Ga3SbTe2 [P-3m1] / optB86b-vdW / formation energy from the elements: -0.1 eV/atom
WPtAgAl [F-43m] / HSE06 hybrid DFT / bulk modulus K: 199 GPa
Ga2O3 [R-3], at 3 GPa / rVV10 / calculated direct band gap: 3.102 eV [experimental value: Ga2O3 (β, C2/m) at ambient pressure: smallest direct gap = 4.9 eV (ARPES)]
Ag2Ga2TeS3 [C2] / GGA-PBEsol / m_e*: 0.10 mₑ
HfPbGe2O8 [Pmmm] / evGW0@r2SCAN / calculated bandgap energy: 2.0 eV
SbPO5 [P4/nmm] / AK13 (remark: doubtful) / directionally averaged hole effective mass (harmonic mean): 2.646 mₑ
In4BP5 [R3m] / r2SCAN meta-GGA / volume: 23 A^3/atom
Ca3Al4Ga2 [P-62m] / MACE-MPA-0 (machine-learned potential) / lowest ω_opt(Γ) (< 0 if imaginary): 113.2 cm^-1
LaAu2AgZn2 [P-3m1], on the lattice of SrAu2AgZn2 / WC / electronic DOS in a window of about ±0.2 eV centered on the Fermi energy: 0.555 states/eV per atom
RhNi2Al3 [P-3m1] / GGA-PBEsol / in-plane ρλ product: 8.309 10⁻¹⁶ Ω m² / ρλ along the c-axis: 7.530 10⁻¹⁶ Ω m² / Poisson's ratio ν_H in the Hill approximation: 0.365 / longitudinal wave speed c_L in a polycrystal: 6.152 km/s / isotropic aggregate V_S: 2.833 km/s / Debye temperature Θ_D from the average sound velocity: 411.6 K
RaSrSeTe [R3m] / GGA-PBEsol / orientationally averaged electronic relative permittivity ε_r,∞: 5.863 / polarization-averaged long-wavelength refractive index: 2.421 / extraordinary minus ordinary refractive index: 0.013
CrF4 [P2_1/c] / vdW-DF2 / largest single-site spin moment (m_max): 1.896 μB
HfTi2S6 [P-31m] / r2SCAN meta-GGA (remark: doubtful: it includes the strain energy of another functional's geometry) / formation energy from the elements: -1.6 eV/atom
Cu2ZnGeTe2Se2 [P1] / PET-MAD-S 1.6 (machine-learned potential) / volume: 24 A^3/atom
DyV2O6 [P-31m] / HISS / largest single-site spin moment (m_max): 4.931 μB
RuB2-type OsB2, -1% biaxial strain in the (001) plane / rMS-RPBEl / volume: 9 A^3/atom [experimental value: unstrained OsB2 (Pmmn): volume = 9.14 Å³/atom (diffraction)]